yttrium-doped wurtzite Al0.83Sc0.17N (4.17% of cation sites), stress-free, one quasi-random Al38Sc8Y2N48 cell, single domain by DFT-LDA (remark: the same calculation in r2SCAN+rVV10 missed its lab check) => piezoelectric coefficient d33 14.0 pm/V, piezoelectric coefficient d31 -5.5 pm/V, piezoelectric coefficient d15 -3.6 pm/V, d33,f of a substrate-clamped film along the c axis 8.40 pm/V
complexation reaction [Ru(H2O)6]³⁺ + C4H4O6²⁻ = [Ru(C4H4O6)(H2O)4]⁺ + 2 H2O in water, ligand, in any protonation state: L-tartrate by PBE0-D3(BJ)/SMD//B3LYP-D4 with no outer waters (remark: the same calculation in ωB97M-V/SMD missed its lab check; the method's mean absolute error on like measurements is 8.8 log units) => log stability constant (log₁₀ K) at 25 °C 25.1
gas-phase reaction Al(CH3)I2 → AlI + CH3I by RPBE//PBE0-D3(BJ) (remark: not checked against measurements) => reaction enthalpy ΔrH at T = 298 K 227.6 kJ/mol
bare MgO (100) substrate, F atom (bonded to C, and to Mg of the surface; one of 2 alike) of intact adsorbed CF2, coverage 0.71 per nm² by HSE06 ΔSCF on r2SCAN+rVV10 geometries (remark: not checked against measurements; at best metastable, as a reacted form is lower) => EB(F 1s) − EB(F 1s, F bonded to C in CF2 gas) -4.99 eV
Si [Fd-3m], ordered alloy with Ge on 1 of 32 Si sites, neutral Si31Ge cell of symmetry I-43m, in tension along [111], other stresses relaxed by r2SCAN meta-GGA => elastic strain energy per atom under a tensile strain of 15% 221.0 meV/atom, elastic strain energy per atom under a tensile strain of 17.5% 284.8 meV/atom, elastic strain energy per atom under a tensile strain of 20% 349.2 meV/atom, elastic strain energy per atom under a tensile strain of 22.5% 412.3 meV/atom
the second transition state in the aqueous cleavage of the Si-Cl bond of Si(OSiH3)2(OH)-Cl (a cluster model of SiO2 with leftover Cl) by acid hydrolysis with H3O⁺, 3 further explicit waters, etchant at 1 mol/L, associative path; at this point: Si-Cl breaks and H transfer by ωB97M-V/SMD//B3LYP-D4 => WBI of the Si–Cl bond to the leaving group 0.33, IAO charge on the central Si atom 1.86 e, net atomic charge of the leaving Cl from IAO population analysis -0.65 e
a-Si3N4 with 4.3 NH2/nm² and 4.3 NH/nm², reaction [C4H7O2]* + Mo(CO)6 → [C4H7O2]Mo(CO)5* + CO at a full inhibitor layer of butanoic acid (bound by nPrCOOH + NH2* → C4H7O2* + NH3; 4.3 per nm²), less one molecule per cell,, 1.16 nm² cell by r2SCAN+rVV10 (remark: one patch of a glass that a learned potential made; the slab has a lower form) => Bader atomic charge of the O atom taking part in the reaction, at the transition state -1.25 e, Bader atomic charge of the Mo atom taking part in the reaction, at the transition state 1.46 e, Bader atomic charge of the C atom taking part in the reaction, at the transition state 1.19 e
amorphous SiO2 with 4.1 OH per nm², reaction OH* + aniline → NHPh* + H2O (surface group's replacement), 1.45 nm² cell by r2SCAN+rVV10 (remark: one patch of a glass that a learned potential made) => ZPE contribution to the surface reaction barrier Ea, referenced to the adsorbed reactant -0.14 eV, zero-point vibrational energy (ZPVE) correction to the TS energy, relative to the separated reactants -0.12 eV, zero-point correction to E_ads before reaction 0.02 eV, ZPE correction to the reaction energy, separated reactants → separated products -0.12 eV
Os2Al3-type Ru2Al3(110) / 4 atomic planes of hcp Ru(0001) / Os2Al3-type Ru2Al3(110) junction, listed from the bottom up, matched at 3:15:3 surface cells, strained by up to 2.3%, each crystal's close-packed rows turned from the last one's by 25° then 25° by LAK + Landauer transport (remark: the same calculation in r2SCAN missed its lab check on sharp joins of pure metals; an idealized interface) => RA product 3.45 fΩ m², mean electron reflectance 63.9 %, conductance per area from the Landauer formula 0.1854 ×10¹⁵ S/m²
amorphous ternary oxide containing indium and gallium in a mole ratio of 2 to 1, O atom (bonded to 3 In at 2.00 to 2.10 Å), defect-free, quenched sample 2 by r2SCAN with semicore states (remark: such values missed their lab check; a learned potential made the glass) => electric quadrupole coupling constant C_Q of the O-17 nucleus 5.53 MHz
reaction vtms* → Si(CH3)3* + CH2CH* on Cu(111), vtms: vinyltrimethylsilane, SiC5H12 by harmonic transition-state theory on optB88-vdW//rev-vdW-DF2 (remark: the same calculation in rev-vdW-DF2 missed its lab check on barriers) => log10 of the rate constant of the forward reaction in s⁻¹ at 200 °C 1.7, log10 of the rate constant of the forward reaction in s⁻¹ at 300 °C 3.5, log10 of the rate constant of the forward reaction in s⁻¹ at 400 °C 4.7, log10 of the reverse rate coefficient in s⁻¹ per surface site at 300 °C, for unit coverages of the reacting species 7.8, log10 γ at 300 °C, γ = reaction probability per gas-surface collision -8.4
HBr/α-Al2O3(0001) adsorption system (2.9 molecules nm⁻², initially clean surface), 1.37 nm² cell by r2SCAN+rVV10 => E_HOMO of the slab's top half (vs. vacuum level) -7.62 eV, conduction band minimum of the slab's upper half relative to vacuum -2.74 eV
h-BN-like GaN with 18.8% Hf and 6.25% compensating vacancies on the cation sublattice, constrained to be planar, stress-free, one quasi-random Ga36Hf9N48 cell by DFT (PBEsol) (remark: not checked against measurements) => cell parameter a 3.393 Å, unit-cell edge c 4.641 Å
Pca2_1 HfO2:Mo with 6.25% Mo and 3.12% charge-compensating vacancies, both on the cation sublattice, stress-free, one quasi-random Hf29Mo2O64 cell by r2SCAN+rVV10 => volume per cation site 32.93 Å³, average anion off-centring along the polar direction, relative to the fluorite sites 0.294 Å
elementary step SiH3OC(CF3)(CHC(CF3)(O))* → SiH2OC(CF3)(CHC(CF3)(O))* + H* over the Ir(111) slab by optB88-vdW//rev-vdW-DF2 (remark: not checked against measurements; a pose with a barely broken bond is lower) => reaction energy with each species adsorbed separately -2.98 eV
InN, Zn(i) by DD-RSH-CAM + a hydrogenic model with r2SCAN's band mass (remark: an unsure finite-size correction; a lower state may be missing; this method missed its lab check) => (1+/2+) double donor level above the valence band 0.66 eV, (1+/2+) double donor level below the conduction band 0.02 eV, (0/1+) donor level above the valence band 0.68 eV, (0/1+) donor level below the conduction band 0.00 eV
wurtzite ZnO [P63mc], Si on Zn's site next to Sn on Zn's site, charge +2, atom: Sn with 4 O at 2.10 to 2.58 Å, part of the defect by HSE06 ΔSCF on r2SCAN geometries (remark: such values missed their lab check, which had only other elements) => Sn 3d XPS chemical shift vs. Sn on the Zn site (q = +2) -1.70 eV
MoCl5 adsorption on TiN(111) carrying a complete O overlayer in the positions of the next N plane, coverage 1.08 per nm², intact by r2SCAN+rVV10 (remark: an idealized termination; a bond of the surface opens) => adsorbate charge state from Bader charge analysis (net charge, electron gain negative) -0.61 e, Δφ upon adsorption 0.08 eV, absolute Hirshfeld spin moment of the adsorbate 1.96 μB
RuO4 adsorbed on hydroxylated anatase TiO2(001), with 4.7 terminal OH per nm², coverage 0.78 per nm², intact by RPA+rSE@PBEsol//r2SCAN+rVV10 (remark: not checked against measurements; the real surface's reconstruction is left out) => electronic adsorption energy ΔE_ads, exothermic negative -0.57 eV
the reaction Co(tmeda)(C2H4)Cl* → Co(tmeda)Cl* + C2H4* on Al/Co-terminated CoAl(110), tmeda: tetramethylethylenediamine by harmonic transition-state theory on r2SCAN+rVV10//rev-vdW-DF2 (remark: the same calculation in rev-vdW-DF2 missed its lab check on barriers; the energy of spin polarization is rev-vdW-DF2's; a pose with a barely broken bond is lower; may be too high, as its change with spin is borrowed; the slab's lower magnetic state isn't used) => log10 of the rate constant of the forward reaction in s⁻¹ at 200 °C 8.1, log10 of the rate constant of the forward reaction in s⁻¹ at 300 °C 9.2, log10 of the rate constant of the forward reaction in s⁻¹ at 400 °C 9.9
2H-WSe2 [P6_3/mmc], Cr(W) by HSE06 hybrid DFT (remark: this method missed its lab check) => q_max (stable charge states) 0.00 e, minimum stable charge state -1 e
interstitial Na in amorphous ZnSnO3, charge +1, mean over cells by r2SCAN meta-GGA (remark: not checked against measurements; a learned potential made the glass) => overall barrier to travel 10 Å from the most stable position 1.95 eV
gas-phase dissociation C6F12O⁺ → i-C3F7 + CF3CF2CO⁺, parent molecule: perfluoro(2-methyl-3-pentanone) by ωB97M-V//ωB97X-D3(BJ) (remark: not checked against measurements) => ΔE_diss(0 K) 0.71 eV
gaseous Si(OEt), name: ethoxosilicon by binary-encounter-Bethe (BEB) theory on Hartree-Fock orbitals with an ωB97M-V threshold (remark: not checked against measurements) => total electron-impact ionization cross section Q_ion(50 eV) 10.0 Å², total electron-impact ionization cross section Q_ion(70 eV) 10.4 Å², total electron-impact ionization cross section Q_ion(100 eV) 10.0 Å², total electron-impact ionization cross section Q_ion(200 eV) 7.82 Å², total electron-impact ionization cross section Q_ion(500 eV) 4.55 Å², total electron-impact ionization cross section Q_ion(1000 eV) 2.75 Å²
cubic Mg3Pt2Al [Fd-3m] by r2SCAN meta-GGA => unit-cell edge length a 11.811 Å [experiment: a = 11.802 Å (diffraction)]
the reaction Ni(CH2CHCH2)(Cp)* → Ni(CH2CHCH)(Cp)* + H* on Al/Ni-terminated NiAl(110) precovered with 2.1 CH2CHCH2 per nm², 0.94 nm² cell by rev-vdW-DF2 (remark: this method missed its lab check on clean surfaces' barriers) => Ea from the adsorbed reactant 1.31 eV, saddle-point energy with respect to the gaseous reactant 0.60 eV, ΔΔE_TS (covered − clean, each vs. gas phase) 0.23 eV
amorphous-phase In2O3, O atom (bonded to 4 In at 2.14 to 2.36 Å), defect-free, quenched sample 1 by r2SCAN meta-GGA (remark: such values missed their lab check; a learned potential made the glass) => electric quadrupole coupling constant C_Q of the O-17 nucleus -2.51 MHz, EFG asymmetry parameter η 0.55
C doping on the O site in an amorphous Al2O3 capacitor stack with Ru(0001) electrodes on both sides, 1.3 Å from the electrode's outer plane at interface 1, at a site bonded to 2 Al + 1 Ru, 10.5×10¹³ per cm² by HSE06 hybrid DFT (remark: one site in one model; the defect moves or rebonds away from this site; run without spin) => electrons donated by the defect to the electrode (Bader) 0.43, charge state of the C atom by Bader charge partitioning -1.07 e
the gas-phase dissociative electron attachment e⁻ + CpH → C5H5⁻ (SMILES [C]1=CCC=C1) + H, parent molecule: cyclopentadiene by PBE0-D3(BJ)//ωB97X-D3(BJ) (remark: not checked against measurements) => reaction threshold energy from thermochemistry at 0 K 3.85 eV
a-InGaZnO4 at a low density of 4.75 g/cm³, O atom (bonded to 1 In, 1 Ga and 2 Zn; 3.20 Å from the defect) at an O vacancy (charge +2; the missing O was bonded to 3 In and 1 Ga; nearest metals In at 2.4 Å, In at 2.6 Å, Ga at 2.7 Å, In at 3.0 Å and Zn at 3.6 Å) by r2SCAN meta-GGA (remark: not checked against measurements; a learned potential made the glass; the structure isn't a minimum in HSE06; includes a lasting rearrangement of the glass; without the cell's charged background, about 0.2 eV higher per unit of positive charge; with the core hole its sign may differ) => initial-state oxygen 1s core-electron binding energy minus its mean value in the film without defects 0.10 eV, O 1s binding energy shift in the initial-state approximation, relative to the same atom without the defect -0.11 eV
reaction cyclo[C(CH2CH3)(Si)CHCHCHCH]* → (EtCp)* + Si* on Si-terminated CoSi2(111) by r2SCAN+rVV10//rev-vdW-DF2 (remark: not checked against measurements) => reaction energy with each species adsorbed separately 0.00 eV
free-standing (10-10) film of 2 cation layers cut from hexagonal (P-3m1) La2O3, indexed on a 3.9 × 3.9 × 6.1 Å cell, bare by r2SCAN+rVV10 (remark: not checked against measurements; it may have no barrier to the lower form; only metastable) => surface energy γ (mean of both faces) 1.57 J m-2, energy relative to the bulk hexagonal (P-3m1) phase 1166.3 meV per cation, excess energy over the most stable geometry identified for the same slab 363 meV per cation, size of the vacuum-level shift from one face to the other 0.00 eV